First-principles data

formula	symmetry	system	experiment	theory	remark	result
NiAs-type MoN	P63/mmc	+1% biaxial strain in the (0001) plane	-	DFT-LDA	-	average DOS within approximately ±0.2 eV of the Fermi level 0.460 states/eV per atom; mean Fermi velocity ⟨v_F⟩ 6.964 10⁵ m/s
Y2GeSiO7	#8	-	-	r²SCAN	doubtful	hole eff. mass (directional harmonic avg.) 2.827 m_0
ZnTiIr2	#225	-	-	r²SCAN	without LO-TO splitting	highest-frequency Γ mode without LO–TO splitting 253 cm⁻¹
MnSiN2	Pna21	+2.4% biaxial strain in the (001) plane	unstrained MnSiN2 (Pna21): volume = 10.89 Å³/atom (diffraction)	GGA-PBEsol	-	average volume per atom 10.7 Å3/atom
zinc-blende HgSe	F-43m	-1.2% biaxial strain in the (001) plane	-	PET-OMat-S (machine-learned potential)	-	total energy per atom referenced to zero strain 1.032 meV per atom; average of the two in-plane principal stresses (tension taken as positive) -0.455 GPa
calcium lanthanum sulfide	#122	biaxially strained by -2% in the (001) plane	-	GGA-PBEsol	-	average volume per atom 21.8 Å3/atom
Ti3VSi2Ge2	Pmmm	at 4 GPa	-	revPBE	-	average DOS within approximately ±0.2 eV of the Fermi level 0.654 states/eV per atom
GeBiSbTe4	-	freestanding sheet	-	RPBE	doubtful	ionization potential (IP) 5.23 eV
CoAuCu	P3m1	at 10 GPa	-	PET-OMat-S (machine-learned potential)	-	average volume per atom 13.1 Å3/atom
BiAuPdSn	P3m1	-	-	PET-MAD-S 1.6 (machine-learned potential)	-	lowest Γ-point phonon frequency excluding acoustic modes (imaginary reported as negative) 53.47 cm⁻¹
germanium selenide	-	freestanding sheet, +1.5% equibiaxial in-plane strain	-	GGA-PBEsol	-	calculated electronic band gap 0.99 eV
FePb2SbO6	#123	P = 4 GPa	-	GGA-PBE	-	average DOS within approximately ±0.2 eV of the Fermi level 0.238 states/eV per atom; spin polarisation near the Fermi level -54.08 %; maximum site-projected spin moment 3.570 μ_B
ordered Sn0.5Si0.5O2	#14	P = 4 GPa	-	GGA-PBEsol	-	average volume per atom 9.7 Å3/atom
HfSn3S8	#166	-	-	WC	-	calculated direct band gap 0.529 eV
MoHfP2	#164	-	-	PET-OMat-S (machine-learned potential)	-	average volume per atom 16.1 Å3/atom
hafnium silicate	#164	P = 2 GPa	HfSiO4 (amorphous) at ambient pressure: band gap = 6.0 eV	GGA-PBEsol	-	calculated electronic band gap 4.14 eV
LaNiGa2	Cmmm	+1.2% uniaxial strain along [010]	-	GGA-PBE	-	average volume per atom 20.2 Å3/atom
NbW	#166	-	-	WC	doubtful: it includes the strain energy of another functional's geometry	heat of formation 0.42 eV atom⁻¹
B2 MnZn	-	biaxially strained by -1.6% in the (001) plane	-	optB88-vdW	-	magnetic moment 0.00 μB per atom
RbNaSeO4	#164	-	-	optB88-vdW	-	calculated electronic band gap 3.62 eV
Na12Au2CuAgO8	#38	-	-	GGA-PBE	-	cell parameter a 4.627 Å; length of lattice vector b 13.71 Å; cell length c 13.85 Å; crystal density 3.662 g/cm³; mean nearest-neighbour distance 2.145 Å; d_min(O–first shell) 1.816 Å
indium	#12	-	-	GGA-PBE	-	smallest separation between any indium atom and another atom 3.208 Å
Sr2MgIrO6	#225	biaxially strained by +1% in the (111) plane	-	GGA-PBE	-	average DOS within approximately ±0.2 eV of the Fermi level 0.695 states/eV per atom; total energy per atom referenced to zero strain 1.733 meV per atom; average of the two in-plane principal stresses (tension taken as positive) 2.377 GPa
Ca2ZrSnO6	P4/mmm	at 8 GPa	-	r²SCAN	-	cell parameter a 4.022 Å; cell length c 7.990 Å; crystal density 4.961 g/cm³; mean nearest-neighbour distance 2.157 Å; ⟨d⟩ from the Ca site to its 12 NNs 2.838 Å